Calculated properties

YNaCl₄ (P-1) was studied in r²SCAN, where its electronic permittivity equals 3.00.
Within r²SCAN, Li₂GeO₃ (Cmc2₁) is found to have an energy of formation of -2.13 eV/atom.
HfBaN₂ (P4/nmm) was studied in HSE06, where its energy of formation equals -1.40 eV/atom.
Sn₂PbSe₃ (Cmc2₁) was studied in r2SCAN+rVV10, at 0 K, by one route, where its spontaneous polarisation equals 45.9 μC/cm².
Within PBE, D03 Fe₃Ge is found to have a volume of 11.7 Å³/atom. When Fe3Ge (P63/mmc) is measured, the volume is 12.21 Å³/atom (diffraction).
Within HSE06, CdCu₂SiO₄ (C222) is found to have a calculated least direct gap of 2.38 eV, a density of 4.57 g/cm³ and an energy above competing phases of 53 meV/atom.
CdNaF₃ (Cmcm) was studied in r²SCAN (remark: without LO-TO splitting), where its top optical phonon equals 426 cm-1.
Within HSE06, BiCdO2I (Cmcm) is found to have a calculated least direct gap of 2.71 eV, a density of 7.46 g/cm³ and an energy above competing phases of 55 meV/atom. In the lab, BiCdO2I (alloy, I4/mmm) shows a band gap of 2.52 eV (nanostructure, optical absorption edge).
Within r2SCAN+rVV10, InAgTeS (I2₁2₁2₁) is found to have an energy of formation of -0.41 eV/atom.
Hg3BO3 (R-3c) was studied in r2SCAN with independent particles and HSE06's gap, where its electronic permittivity by independent particles equals 4.68, its Abbe number equals 13.7, its spread of the onset of absorption between polarisations equals 0.03 eV and its absorption coefficient at 589 nm equals 0.00 per μm.
GaCsH₄ (R3m) was studied in HSE06, where its calculated band gap equals 5.98 eV.
Within r²SCAN, Nb₃Na₄SbO₁₂ (R3c) is found to have an electronic permittivity of 4.61, a lowest optical vibration at Γ of 84 cm⁻¹, a highest vibration at Γ, with the longitudinal shift of 920 cm⁻¹ and a mean frequency of the polar vibrations of 140 cm⁻¹.
KGe₃TaO₉ (P-6c2) (gap: G0W0) was studied in the Bethe-Salpeter equation (on r2SCAN's bands), where its binding energy of the lowest singlet exciton by the Bethe-Salpeter equation equals 1.339 eV, its height of the first bright exciton above the lowest singlet equals 13 meV, its separation of the lowest singlet from the first that isn't dark equals 13 meV, its total oscillator strength of the first bright exciton equals 0.46 per nm³, its best-polarised oscillator strength of the first bright exciton equals 1.4 per nm³ and its height of the lowest singlet exciton above the lowest triplet equals 294.1 meV.
Within r²SCAN, NbRaO₃ (R-3m) is found to have a largest atomic moment of 0.26 μB, a magnetisation of 0.05 T, a size of the spin polarisation at Fermi level of 87 % and a lead of parallel spins over the best other order of 5.1 meV per magnetic atom.
Within Slack's formula on r2SCAN's elastic constants, CsInC₂O₆ (R-3c) is found to have a lattice thermal conductivity at 300 K by Slack's formula of 0.8 W/(m K).
Bi₃Ac₄Po (R-3m) was studied in r2SCAN+rVV10, where its density equals 8.98 g/cm³, its energy above competing phases equals 10 meV/atom, its cohesive energy equals 4.53 eV/atom and its states at Fermi level equals 0.29 per eV per atom.
Within vdW-DF-cx, HgRaS₂ (Cmc2₁) is found to have a volume of 30.0 Å³/atom.
IrReAs₄ (P2₁2₁2) was studied in r²SCAN, where its net moment equals 0.00 μB/atom.
Within r²SCAN, Ti3GeC2 (P63/mmc) is found to have a net moment of 0.00 μB/atom.
Within r2SCAN, for the best-conducting or the mean polarisation, C15 LuRh2 (Fd-3m) is found to have an energy of the lowest plasmon for the best-conducting or the mean polarisation of 10.11 eV.
InRbH₄ (F-43m) was studied in r²SCAN, where its net moment equals 0.00 μB/atom.
AlLiSe₂ (Pna2₁) was studied in r²SCAN, where its lattice thermal conductivity in its best direction at 300 K by the Boltzmann equation in r2SCAN equals 9.94 W/(m K), its free path beyond which half of the heat is carried at 300 K by the Boltzmann equation in r2SCAN equals 160.7 nm, its mean lattice thermal conductivity with one isotope of each element at 300 K by the Boltzmann equation in r2SCAN equals 9.60 W/(m K) and its share of the heat-carrying phonons' scattering that is by four-phonon collisions at 300 K by the Boltzmann equation in r2SCAN equals 11 %.
MgVO₅PF₂ (Aea2) was studied in HSE06, where its calculated least direct gap equals 3.55 eV.
LiNa₂SbSe₃ (Pna2₁) was studied in HSE06, where its calculated band gap equals 2.88 eV.